Calculated properties

| formula | space group | case | theory | remark | result | observed |
|---|---|---|---|---|---|---|
| B₄PAsSb₂ | R3m | -0.5% uniaxial strain along [11-20] | HSE06 hybrid DFT | - | lattice constant a 3.497 Å; lattice constant c 34.40 Å; density 5.386 g/cm³; mean distance to the nearest neighbour 2.069 Å; shortest distance from Sb to its first shell of neighbours 2.179 Å; longest distance from Sb to its first shell of neighbours 2.279 Å | - |
| Nb₄Ti | R3̄m | - | GGA-PBEsol | - | bulk modulus 167 GPa | - |
| CsCl-type IrSc | - | - | GGA-PBEsol | - | lattice constant a 3.191 Å; density 12.12 g/cm³; mean distance to the nearest neighbour 2.764 Å; mean distance from Sc to its 8 nearest neighbours 2.764 Å | a = 3.205 Å (CsCl type) |
| BaAuSn | P63/mmc | - | GGA-PBEsol | - | lowest optical phonon at the zone centre (negative if imaginary) 40.01 cm⁻¹; resistivity from phonons at 300 K (in the basal plane) 73.60 μΩ cm; resistivity from phonons at 300 K (along c) 360.4 μΩ cm; electron-phonon coupling constant λ 0.963; electrons' mean free path at 300 K 1.818 nm | - |
| SbP₃ | R3 | - | TASK | - | calculated band gap 1.18 eV | - |
| PbCl4 | I-42m | at 1.5 GPa | PBEsol+D3(BJ) | without LO-TO splitting | top optical phonon 328 cm-1 | - |
| La4Ga2Al | R-3m | - | GGA-PBEsol | - | energy of formation -0.37 eV/atom | - |
| Cs5CuSbAs | R3m | - | HSE06 hybrid DFT | - | energy of formation -0.38 eV/atom | - |
| CsRbZn2P2 | P-3m1 | - | vdW-DF3-opt2 | - | energy of formation -0.46 eV/atom | - |
| InGaSbP | Cm | - | optB88-vdW | doubtful: it includes the strain energy of another functional's geometry | energy of formation -0.15 eV/atom | - |
| ThSi2-type YSi2 | I41/amd | -1.5% biaxial strain in the (110) plane | SCAN+rVV10 | - | volume 18.5 Å³/atom | unstrained YSi2 (P6/mmm): volume = 17.71 Å³/atom (diffraction) |
| NiCu₂SiO₄ | P2/m | - | GGA-PBEsol | - | volume 9.9 Å³/atom | - |
| InGa3As2Sb2 | Amm2 | - | GGA-PBEsol | - | shear modulus (Hill average) 30.28 GPa; Young's modulus (Hill average) 76.80 GPa; Poisson's ratio (Hill average) 0.268; Vickers hardness (empirical estimate) 4.572 GPa; longitudinal speed of sound in a polycrystal 4.161 km/s; transverse speed of sound in a polycrystal 2.342 km/s | - |
| ZrCoAl5 | P4/mmm | - | MACE-MPA-0 (machine-learned potential) | - | lowest optical phonon at the zone centre (negative if imaginary) 164.4 cm⁻¹ | - |
| AlNbC | P4/nmm | - | RPA@r²SCAN | - | energy of formation -0.29 eV/atom | - |
| KCuGaBO4 | I-4 | - | GGA-PBEsol | - | mean electron mass 0.37 m_e | - |